DFT results

Within r2SCAN+D3(BJ)-ATM, In2GaAl3P6 (P31m, #157) is found to have an average volume per atom of 21.9 Å³/atom.
Within HSE12s+SOC, Ni2ScGe2 (I4/mmm) is found to have a calculated E_g of 0.00 eV.
Within HSE06, Sn5PbTe6 (P-31m, #162) is found to have a calculated E_g of 0.00 eV.
Within PBEsol, ordered Ga0.75Al0.25P (P-4m2, #115) (-1.5% biaxial strain parallel to (001)) is found to have a calculated smallest direct gap of 1.521 eV.
Ca8Zn3Ag (P422, #89) was studied in PBEsol, where its average volume per atom equals 29.7 Å³/atom.
ordered Sc0.25Al0.75N (Amm2, #38) was studied in LDA, where its average volume per atom equals 11.1 Å³/atom.
kesterite Ag2ZnSnTe4 (biaxially strained by +2.25% in the (001) plane, cell otherwise fixed) was studied in HSE06, where its calculated E_g equals 0.82 eV.
Within optB88-vdW, PdF4 (Fdd2, #43) (+1.6% biaxial strain parallel to (001)) is found to have an average volume per atom of 12.8 Å³/atom. Experiment gives unstrained PdF4 (Fdd2) a volume of 12.57 Å³/atom (diffraction).
Within PBEsol, MgIn2P2 (P63/mmc) (remark: without LO-TO splitting) is found to have a highest optical phonon frequency at Γ of 285 cm^-1.
L12 PdCu3 (Pm-3m) was studied in PET-OMAD-S (machine-learned potential), where its average volume per atom equals 12.2 Å³/atom. In experiments on it, the volume is 12.56 Å³/atom (diffraction).
Within WC, Li3NbSeTe3 (R3m) (remark: doubtful: it includes the strain energy of another functional's geometry) is found to have a formation energy of -0.61 eV per atom.
Within r2SCAN, Al3As2Bi (Imm2, #44) is found to have a lowest optical phonon frequency at Γ (imaginary shown as negative) of 63.64 cm^-1.